At the DFT (LDA) level, Y2LuScS6 (C2/m) shows a volume of 20 Å³ per atom.

According to DFT (PBEsol), Sc4SbTeS3 (Cm) has a volume of 22 Å³ per atom.

According to r2SCAN+rVV10, monoclinic Ni₃Cu₇ (C2/m) has a volume of 11 Å³ per atom.

According to DFT (PBEsol), cubic TaMoNiAl (F-43m) has a volume of 14 Å³ per atom.

According to DFT (PBEsol), trigonal Zr₂O (P-3m1) has a volume of 16 Å³ per atom.

At the DFT (r2SCAN) level, rhombohedral MnFeNi₂ (R3m) (remark: doubtful) shows a volume of 12 Å³ per atom.

According to PET-OMat-S (machine-learned potential), hexagonal Lu₃NiGa₂Ge₃ (P-62m) has a volume of 19 Å³ per atom.

According to DFT (r2SCAN), monoclinic ordered Cs₁.₅K₀.₅NaAs (C2/m) has a volume of 43 Å³ per atom.

According to hybrid DFT (HSE06), rutile tin dioxide has a volume of 12 Å³ per atom. In the lab, it shows a volume of 11.97 Å³/atom (diffraction).

According to DFT (r2SCAN), orthorhombic Pt₅LiAg₂ (Fmmm) has a volume of 15 Å³ per atom.

At the DFT (r2SCAN) level, Ba2SrZn (P4mm) shows a volume of 47 Å³ per atom.

According to PET-MAD-S 1.6 (machine-learned potential), tetragonal tetrapalladium sulfide (Pd₄S) (P-42₁c) has a volume of 15 Å³ per atom.

According to WC, tetragonal ordered Cs₀.₇₅K₀.₂₅VN₂ (P-4m2) has a volume of 18 Å³ per atom.

At the DFT (PBEsol) level, half-Heusler HfRhAs (F-43m) shows a volume of 18 Å³ per atom.

At the rVV10 level, Pt2S3Te (P1) shows a volume of 21 Å³ per atom.

At the r2SCAN+D3(BJ) level, W3SeS4Te (Cm) shows a volume of 20 Å³ per atom.